BSi<sub>2</sub>P [I-42d, no. 122], under 8 GPa pressure | GGA-PBEsol | mean atomic volume 14.2 Å³/atom
AuCu I, -2.4% axial strain in the [001] direction | optB88-vdW | softest optical mode frequency at q = 0 (negative if unstable) 139.0 1/cm
barium hexafluorogermanate [R-3m, no. 166] | vdW-DF2 | theoretical direct band gap 4.985 eV
CuHg<sub>2</sub>InTe<sub>4</sub> [Cm, no. 8], biaxially strained by +2.4% in the (010) plane | r²SCAN | lattice parameter a 17.21 angstrom | lattice constant b 4.426 angstrom | c-axis length 7.999 angstrom | density 6.707 g cm⁻³ | average nearest-neighbor distance 2.733 angstrom | shortest center-to-vertex distance in the Hg coordination polyhedron 2.799 angstrom
AgHg2InTe4 [I-42m] | r²SCAN (remark: without LO-TO splitting) | highest phonon wavenumber at q = 0 (without LO–TO splitting) 161 1/cm
KLaO<sub>2</sub> [R-3m, no. 166] | DFT-LDA | CBM effective mass 0.76 mₑ
CuO [F-43m], -1.2% uniaxial strain along [110] | HISS (remark: doubtful: the cells may differ in a second way, such as a distortion that only some of them made, so their differences needn't come from the stated change) | softest optical mode frequency at q = 0 (negative if unstable) -122.6 1/cm
In2Ga3As4Sb [R3m], +1% biaxial strain in the (0001) plane | r²SCAN (remark: without LO-TO splitting) | highest phonon wavenumber at q = 0 (without LO–TO splitting) 252 1/cm
ordered LiMg<sub>0.5</sub>Cd<sub>0.5</sub>N [R3m, no. 160] | PET-OMat-S (machine-learned potential) (remark: without LO-TO splitting) | highest phonon wavenumber at q = 0 (without LO–TO splitting) 520 1/cm
Rb<sub>2</sub>PdOSe [Imm2, no. 44] | GGA-PBEsol | CBM effective mass 0.89 mₑ
HfTaMg2 [P4/mmm] | HSE (remark: doubtful: it includes the strain energy of another functional's geometry) | formation enthalpy 0.36 eV/atom
ScZnGa<sub>5</sub> [P4/mmm, no. 123] | GGA-PBEsol | formation enthalpy -0.24 eV/atom
lithium orthoniobate [I4/mmm, no. 139], biaxially strained by -1.5% in the (110) plane | r²SCAN | mean atomic volume 8.7 Å³/atom [measured: unstrained Li3NbO4 (C2/m): volume = 9.48 Å³/atom (300 K, diffraction)]
Ba4Te3O [Pm-3m] | GGA-PBEsol | transverse wave speed c<sub>T</sub> in a polycrystalline solid 1.968 km s⁻¹ | θ<sub>D</sub> from elastic constants 193.6 K
Al<sub>3</sub>P<sub>2</sub>As [Imm2, no. 44], under 2 GPa pressure | GGA-PBEsol | softest optical mode frequency at q = 0 (negative if unstable) 102.2 1/cm | lattice thermal conductivity at 300 K, averaged over x, y and z 40.99 W m⁻¹ K⁻¹ | average κ<sub>L</sub> at 300 K (isotopically pure) 40.99 W m⁻¹ K⁻¹
ordered Mg<sub>0.5</sub>Cd<sub>1.5</sub>Pd<sub>3</sub>Si [R3m, no. 160] | PET-MAD-S 1.6 (machine-learned potential) | formation enthalpy -0.54 eV/atom
FrCdCl<sub>3</sub> [Pm-3m, no. 221] | LDA+SOC | formation enthalpy -1.65 eV/atom
InAl<sub>2</sub>N<sub>3</sub> [P3m1, no. 156], +1% axial strain in the [0001] direction | GGA-PBEsol | E<sub>strained</sub> − E<sub>unstrained</sub> 1.238 meV/atom | σ (uniaxial, tension positive) 3.422 GPa
Pd<sub>5</sub>Mg [Cmmm, no. 65] | HSE | theoretical band gap 0.00 eV
TiPd<sub>2</sub>O<sub>6</sub> [P-31m, no. 162] | GGA-PBEsol (remark: doubtful) | mean high-frequency relative permittivity 15.03 | n<sub>∞</sub> (orientational average) 3.877
ordered Ga<sub>0.75</sub>Al<sub>0.25</sub>P<sub>0.25</sub>As<sub>0.75</sub> [P3m1, no. 156], biaxially strained by -2% in the (0001) plane | GGA-PBEsol (remark: without LO-TO splitting) | highest phonon wavenumber at q = 0 (without LO–TO splitting) 385 1/cm
SrGeTa<sub>2</sub>O<sub>8</sub> [C2/m, no. 12] | CHGNet 0.3.0 (machine-learned potential) | incompressibility 41 GPa
Ba2HfOS3 [Immm] | optB88-vdW | CBM effective mass 0.58 mₑ
Ag<sub>2</sub>RbPS<sub>4</sub> [I-42m, no. 121], in the Na<sub>2</sub>RbPS<sub>4</sub> lattice | GGA-PBEsol (remark: without LO-TO splitting) | highest phonon wavenumber at q = 0 (without LO–TO splitting) 474 1/cm